Simulation summary

LaRhGe (C2/m); DFT (LDA); theoretical band gap 0.00 eV
Ti2Rh6B (Fm-3m), niobium substituting for titanium (Nb_Ti), 1 in 8; r²SCAN+SOC; density of electronic states g(E) within roughly 0.4 eV on either side of the Fermi level 0.523 states/eV per atom
Zr3SiN (100) surface (Cmcm), 5.1 Å film; HSEsol (remark: doubtful: it includes the strain energy of another functional's geometry); E_surf 2.55 J/m²
Ti2N2O (Cmc21); evGW@r²SCAN; theoretical band gap 4.20 eV
CuBS2 (I-42d), As substituting for Cu, 6.25% As; DSH; theoretical largest Eg near the Fermi energy 1.747 eV; theoretical energy of the lowest unoccupied state relative to the highest occupied state 1.747 eV [measured: CuBS2 (I-42d): optical gap 3.61 eV (at an unstated temperature, by diffuse reflectance, on a powder)]
U3Si2C2 (I4/mmm); DFT-PBEsol; density of electronic states g(E) within roughly 0.4 eV on either side of the Fermi level 1.515 states/eV per atom; spin polarisation of the electronic states near the Fermi level 43.44 %; highest spin moment of any atom 1.241 μ_B
Hf2MoPd (110) surface (P4/mmm), 7.0 Å film; hybrid DFT (HSE06); work function 4.15 eV
CuInS2, thin film exposing the (010) face, about 8 Å thick (on the ordered crystal's own axes); hybrid DFT (HSE06); conduction band minimum below the vacuum level 4.02 eV
TiNb2Ga4 (I4/mmm), vanadium substituting for titanium, 1 in 4; DFT (r2SCAN); lattice parameter a 6.497 Å; c-axis lattice parameter 5.531 Å; mean dopant-site bond length (CN = 4) 2.721 Å; change in cell volume per atom 0.244 %
MgSc3Fe8 (R3m), neutral iron vacancy (V_Fe) (site 2 of 4), 36-atom cell; DFT-PBEsol; density of electronic states g(E) within roughly 0.4 eV on either side of the Fermi level 0.992 states/eV per atom; spin polarisation of the electronic states near the Fermi level -8.71 %; net μ_spin per cell 28.48 μ_B; highest spin moment of any atom 1.585 μ_B
HfZrAs2S2 (100) surface (Imm2), 3.6 Å film; DFT (r2SCAN); IP 3.88 eV
Gd2Au2Sn (P4/mbm); MS0; net magnetization 2.90 μB per atom
Y2Pt2Sn (P4/mbm), silver substituting for platinum (Ag_Pt), 1 in 12; DFT-PBEsol; substitution energy E_sub 1.38 eV
SrMgSn (010) surface (Pnma), 9.7 Å film; r²SCAN+rVV10; theoretical band gap 0.25 eV
ScInZnSe3 (P21/m); N12; theoretical minimum direct band gap 1.249 eV
Ti (P6/mmm), substitutional scandium dopant (Sc_Ti) (14-fold site), 1 in 36; DFT (r2SCAN); lattice parameter a 4.577 Å; c-axis lattice parameter 2.839 Å; mean dopant-site bond length (CN = 14) 3.010 Å; change in cell volume per atom 0.917 %
Zr5AgSn3 (P63/mcm); hybrid DFT (HSE06); density of electronic states g(E) within roughly 0.4 eV on either side of the Fermi level 0.563 states/eV per atom
SiSO (I212121); MACE-MPA-0 (machine-learned potential) (remark: doubtful: the cell and its end members may not have kept one structure); SiS2–SiO2 mixing energy (I-42d endmembers as reference) 129.9 meV/atom
Ni2CuS6 (C2/m); r²SCAN+D3(BJ); cell volume per atom 16.0 A^3/atom
Ga3AlN4 (Pmm2), neutral gallium vacancy (V_Ga) (site 1 of 2), 32-atom cell, from the pure elements; DFT (r2SCAN); ΔEf 7.40 eV
YMn6Ge6 (P6/mmm), arsenic substituting for germanium (As_Ge) (site 2 of 3), 16.7% As; hybrid DFT (HSE06) (remark: doubtful: it relaxed to a cell whose proportions differ from the given one's by over 8%); density of electronic states g(E) within roughly 0.4 eV on either side of the Fermi level 0.269 states/eV per atom; spin polarisation of the electronic states near the Fermi level 13.30 %; net μ_spin per cell 23.94 μ_B; highest spin moment of any atom 4.190 μ_B
KHBr2 (P63/mmc), (11-20) surface, 5.1 Å film; r²SCAN+rVV10; IP 6.97 eV
half-Heusler HfRhAs (F-43m), neutral Rh interstitial, 24-atom cell; r²SCAN+rVV10; net μ_spin per cell 1.074 μ_B; highest spin moment of any atom 0.547 μ_B
Sn2TiS4Se2 (C2/m); r²SCAN+D3(BJ); lattice parameter a 13.50 Å; lattice parameter b 3.628 Å; c-axis lattice parameter 8.783 Å; mass per unit volume 4.588 g cm⁻³; mean nearest-neighbour distance 2.533 Å; lattice angle β of the conventional cell 105.9 degrees